Simulation summary

Compound	Space group	System	Functional	Remark	V/N [A^3/atom]	expt.
NbO<sub>6</sub>Pb<sub>2</sub>Sc	Amm2, orthorhombic	-1% biaxial strain in the (001) plane	PET-OMAD-S (machine-learned potential)	-	13.5	-
O<sub>5</sub>Ta<sub>2</sub>	Pmmn, orthorhombic	+2.25% uniaxial strain along [010]	PET-OMAD-S (machine-learned potential)	-	13.9	unstrained O5Ta2 (Pmmm): volume 12.73 Å³/atom (diffraction)
WMoCo6	P-6m2	-2% uniaxial strain along [11-20]	MACE-MPA-0 (machine-learned potential)	-	11.5	-
InNTi<sub>2</sub> MAX phase	-	-	PBEsol	-	14.0	-
GeHf<sub>2</sub>O<sub>8</sub>Sn	Immm, orthorhombic	-0.8% biaxial strain in the (001) plane	r2SCAN+rVV10	-	11.4	-
As<sub>2</sub>P<sub>2</sub>Zn<sub>4</sub>Zr	P4/mmm, tetragonal	-1% biaxial strain in the (001) plane	SevenNet-l3i5 (machine-learned potential)	-	19.9	-
CdCu<sub>3</sub>Mg<sub>2</sub>O<sub>6</sub>	R32, rhombohedral	-	PBEsol	-	11.5	-
rock-salt ScSe	-	-	PBEsol	-	19.6	volume 20.09 Å³/atom (diffraction)
HfSSe	P3m1, trigonal	-	LDA	-	22.0	-
Al2GaAs3	Imm2	-	PBEsol	-	22.9	-
4H-CGe	-	started as P63mc	r²SCAN	-	11.9	-
CrGe<sub>3</sub>La	P6<sub>3</sub>/mmc, hexagonal	-	PET-OMat-S (machine-learned potential)	-	19.3	volume 19.20 Å³/atom (295 K, diffraction)
NbS<sub>4</sub>W	Cm, monoclinic	-	GFN1-xTB (tight binding)	-	16.3	-
Li2Ti2VO7	P21/m	-	PBE+U	-	11.1	-
Ni<sub>2</sub>SeTe	P-6m2, hexagonal	-	PBEsol	doubtful	16.3	-
AlGaSe<sub>3</sub>	R-3c, rhombohedral	-	PET-MAD-S 1.6 (machine-learned potential)	-	22.2	-